{"compound": "monoclinic ordered Zr₀.₅Ti₀.₅S₂", "space_group": "P2/m, no. 10", "system": "-3% biaxial strain in the (100) plane", "method": "rev-vdW-DF2", "volume [Å³ per atom]": 19.7}
{"compound": "trigonal In₂Sn₇", "space_group": "P-31m, no. 162", "method": "SevenNet-0 (machine-learned potential)", "volume [Å³ per atom]": 27.9}
{"compound": "monoclinic C₁₈H₈N₄O₂", "space_group": "C2/m, no. 12", "system": "at 2 GPa", "method": "SevenNet-0+D3(BJ) (machine-learned potential)", "remark": "doubtful: it relaxed to a cell whose proportions differ from the given one's by over 8%", "volume [Å³ per atom]": 8.5, "expt.": "C18H8N4O2 (C2/m) at ambient pressure: volume 10.04 Å³/atom (296 K, diffraction)"}
{"compound": "MgGa2S2Se2", "space_group": "P1", "method": "PBEsol", "volume [Å³ per atom]": 23.4}
{"compound": "tetragonal NaAlSiSe₄", "space_group": "I-4, no. 82", "method": "SevenNet-l3i5 (machine-learned potential)", "volume [Å³ per atom]": 28.3}
{"compound": "orthorhombic TaPt₆Ga", "space_group": "Amm2, no. 38", "method": "PBEsol", "volume [Å³ per atom]": 15.1}
{"compound": "trigonal Ti₃TaAl₂C₂", "space_group": "P3m1, no. 156", "system": "+1.5% biaxial strain in the (10-10) plane", "method": "r2SCAN", "volume [Å³ per atom]": 14.3}
{"compound": "tetragonal CsO₂", "system": "+2.4% biaxial strain in the (001) plane", "method": "optB88-vdW", "volume [Å³ per atom]": 23.6, "expt.": "unstrained CsO2 (I4/mmm): volume 24.55 Å³/atom (diffraction)"}
{"compound": "cubic RhCu", "space_group": "Pm-3m, no. 221", "method": "PBEsol", "volume [Å³ per atom]": 12.6}
{"compound": "orthorhombic InSb", "space_group": "Pmna, no. 53", "method": "PBEsol", "volume [Å³ per atom]": 27.3, "expt.": "InSb (F-43m): volume 33.85 Å³/atom (diffraction)"}
{"compound": "trigonal LaYZn₂Ga₂", "space_group": "P-3m1, no. 164", "method": "r2SCAN", "volume [Å³ per atom]": 21.6}
{"compound": "cubic LiNbIrAl", "space_group": "F-43m, no. 216", "method": "vdW-DF-C09", "volume [Å³ per atom]": 14.4}
{"compound": "tetragonal Ni₈Zn", "space_group": "I4/mmm, no. 139", "method": "r2SCAN", "volume [Å³ per atom]": 10.7}
{"compound": "Pt3Se2", "space_group": "R32", "method": "PBEsol", "volume [Å³ per atom]": 18.5}
{"compound": "tetragonal Cd₅OTe₄", "space_group": "I-4m2, no. 119", "system": "at 1 GPa", "method": "PET-OMat-S (machine-learned potential)", "volume [Å³ per atom]": 30.4}
{"compound": "trigonal ordered ZrS₀.₅Te₁.₅", "space_group": "P-3m1, no. 164", "method": "r²SCAN+rVV10", "volume [Å³ per atom]": 29.5}
{"compound": "Rb2AgAuCl5F", "space_group": "Fmm2", "method": "PBEsol+D3", "volume [Å³ per atom]": 25.5}
{"compound": "rhombohedral VMnCo₄Ga₂", "space_group": "R3m, no. 160", "system": "R3m order with 75% unlike pairs", "method": "r2SCAN", "remark": "doubtful", "volume [Å³ per atom]": 11.7}
{"compound": "GeTiO3", "space_group": "P4mm", "method": "SCAN", "volume [Å³ per atom]": 12.5}
{"compound": "trigonal Zr₂TiS₂Se₄", "space_group": "P-3m1, no. 164", "method": "r²SCAN+rVV10", "volume [Å³ per atom]": 23.5}
{"compound": "cubic CrIrCoSn", "space_group": "F-43m, no. 216", "method": "SevenNet-0 (machine-learned potential)", "volume [Å³ per atom]": 14.9}
{"compound": "rhombohedral Na₅InF₈", "space_group": "R-3m, no. 166", "system": "started as R-3m", "method": "PBEsol+D3(BJ)", "volume [Å³ per atom]": 14.7}
{"compound": "monoclinic CsVAs₂O₇", "space_group": "C2, no. 5", "system": "+4.5% biaxial strain in the (010) plane", "method": "PET-OMat-S (machine-learned potential)", "volume [Å³ per atom]": 21.1}
{"compound": "orthorhombic YInPt₂O₇", "space_group": "Imma, no. 74", "method": "HSE06", "volume [Å³ per atom]": 11.5}
{"compound": "Li2AgF3", "space_group": "P-3m1", "method": "PET-OMAD-S (machine-learned potential)", "volume [Å³ per atom]": 9.9}
{"compound": "In6N4PAs", "space_group": "P3m1", "system": "-1% biaxial strain in the (0001) plane", "method": "PBEsol", "volume [Å³ per atom]": 18.5}
{"compound": "monoclinic Hf₂Sn₃Se₁₀", "space_group": "C2/m, no. 12", "system": "-0.75% biaxial strain in the (001) plane", "method": "r²SCAN+D3(BJ)", "volume [Å³ per atom]": 25.8}
{"compound": "PoBiBr", "space_group": "P3m1", "method": "r²SCAN+rVV10", "volume [Å³ per atom]": 35.8}
{"compound": "monoclinic Ti₃Se₄", "space_group": "C2/m, no. 12", "system": "at 2 GPa", "method": "PBEsol", "volume [Å³ per atom]": 18.3}
{"compound": "Mn3FeCo2Ni6", "space_group": "Pmm2", "system": "+2% biaxial strain in the (001) plane", "method": "r2SCAN", "remark": "doubtful: it relaxed to a cell whose proportions differ from the given one's by over 8%", "volume [Å³ per atom]": 11.8}
{"compound": "orthorhombic K₂CdGe", "space_group": "Cmcm, no. 63", "method": "SevenNet-0 (machine-learned potential)", "volume [Å³ per atom]": 34.4}
{"compound": "GeF4", "space_group": "I-43m", "system": "at 2 GPa", "method": "HSE06+D3(BJ)", "volume [Å³ per atom]": 13.8}